DFT results

- monoclinic AsB3O6 (#5): DFT-r2SCAN calculated band gap 5.14 eV
- rhombohedral La2PtTe (#166): DFT-HSE06 calculated band gap 0.00 eV
- tetragonal Mg6NiPtPd4 (#139), uniaxial [001] strain of +1.6%, laterally clamped: r²SCAN+SOC calculated band gap 0.00 eV
- monoclinic SrCaAg4S4 (#12): DFT-HSE06 calculated band gap 1.80 eV
- tetragonal In4PAsBi2 (#111): B3LYP calculated band gap 0.00 eV
- tetragonal InGa2P2As (#119): DFT-HSE06 calculated band gap 1.61 eV
- tetragonal La3In2 (#139): MS0 calculated band gap 0.00 eV
- β-V2O5 (P21/m): DFT (LDA) calculated band gap 1.31 eV [experiment: V2O5 (orthorhombic, Pmmn): optical gap = 2.2 eV (single crystal, optical absorption edge)]
- Sb2AsS2 (C2/m): optB88-vdW calculated band gap 0.17 eV
- rhombohedral Au2In3Ag (#160): HISS calculated band gap 0.00 eV
- orthorhombic ordered Hf0.5Ti0.5N (#51): DFT (LDA) calculated band gap 0.00 eV
- triclinic Si3GeS4Se4 (#1): r²SCAN+D3(BJ)-ATM calculated band gap 2.48 eV
- tetragonal ordered GaP0.25As0.75 (#115): DFT-PBEsol calculated band gap 0.73 eV [experiment: GaP0.25As0.75 (alloy, F-43m): band gap = 1.72 eV (film, photoluminescence)]
- tetragonal In2Ga2BAs5 (#119), uniaxial [110] strain of +4.5%, laterally clamped: DFT-r2SCAN calculated band gap 0.00 eV
- monoclinic LiAuSb2 (#12): DFT-HSE06 calculated band gap 0.00 eV
- 3C-aluminum nitride, uniaxial [110] strain of -3%, laterally clamped: DFT-HSE06 calculated band gap 4.41 eV [experiment: unstrained AlN (zincblende, F-43m): band gap = 5.4 eV (0 K)]
- monoclinic Cs2ThCl4Br2 (#12): DFT-HSE06 calculated band gap 5.90 eV
- ThSi2-type yttrium disilicide (#141), -1.5% (110) biaxial strain: SCAN+rVV10 calculated band gap 0.00 eV [experiment: unstrained YSi2 (phase not stated): band gap = 0 eV (metallic, no gap)]
- cubic PdGa2F6 (#225): DD-RSH-CAM calculated band gap 3.95 eV
- Sn5S2Se2Te (R3m): LAK calculated band gap 0.35 eV
- tetragonal CuGaSe2 (copper gallium diselenide) (#121): DFT-HSE06 calculated band gap 2.27 eV [experiment: CuGaSe2 (chalcopyrite, I-42d): band gap = 1.68 eV]
- orthorhombic TiAl3 (titanium trialuminide) (#47): DFT-HSE06 calculated band gap 0.00 eV [experiment: TiAl3 (phase not stated): band gap = 0 eV (metallic, no gap)]
- trigonal AlGeO3 (#162), under 2.5 GPa: BLYP calculated band gap 3.56 eV
- Mo2S3Te (Pm): r²SCAN+D3(BJ) calculated band gap 0.84 eV